Calculated properties

| Crystal | Symmetry | Case | Method | Remark | Result | experiment |
|---|---|---|---|---|---|---|
| Se | R-3 | - | hybrid DFT (HSE06) | - | theoretical smallest valence-to-conduction band gap at the same k-point 2.301 eV | Se (P3221): smallest direct gap 1.95 eV (at an unstated temperature) |
| WCrCN | I-4m2 | at p = 2 GPa | DFT (PBEsol) | - | cell volume per atom 9.3 Å³/atom | - |
| SnSi5C4Ge2 | Cm | +2.25% biaxial strain in the (010) plane | DFT (PBEsol) | - | cell volume per atom 14.7 Å³/atom | - |
| GaAlAsSb | R3m | -1% (0001) biaxial strain | DFT (PBE) | - | E(ε) − E(0) 2.302 meV/atom; average of the two in-plane principal stresses (tension taken as positive) -1.323 GPa | - |
| Mn5Ge3 | P63/mcm | - | AM05 | - | density of states N(E) averaged over approximately EF ± 0.4 eV 0.729 states/eV per atom; spin polarisation near the Fermi level -18.37 %; maximum spin magnetic moment on a single atom 3.066 Bohr magnetons | ordered moment 2.35 μB (hexagonal Mn5Si3-type (D8_8), powder, for Mn, 50 K, vibrating sample magnetometry) |
| WSSe | - | 2D sheet | PBE0@PBE | - | theoretical smallest valence-to-conduction band gap at the same k-point 3.070 eV | - |
| ordered PtGe0.25Si0.75 | Pm | -3.6% (100) biaxial strain | r²SCAN+rVV10 | - | theoretical energy gap 0.00 eV | - |
| MgAl | P-6m2 | - | WC | - | cell volume per atom 19.2 Å³/atom | - |
| cubic LaFeO3 | - | at p = 4 GPa | LAK | doubtful | total magnetic moment per atom 0.95 Bohr magnetons per atom | LaFeO3 (orthorhombic perovskite, Pnma) at ambient pressure: saturation moment per atom 0.0088 μB (single crystal, in a saturating field, weak ferromagnetic moment of canted antiferromagnet, bulk) |
| LuNiFeO4 | R3m | +1.2% (0001) biaxial strain | DFT (PBE) | - | strain perpendicular to the (0001) plane -1.254 % | - |
| Na2FeO3 | Cmc21 | - | LDA+U | doubtful | mh* (harmonic average over directions) 2.381 m_e | - |
| α-SnO | P4/nmm | - | PBEsol+D3(BJ) | doubtful: it includes the strain energy of another functional's geometry | structural energy difference relative to the Cmc21 form -126.7 meV/atom | - |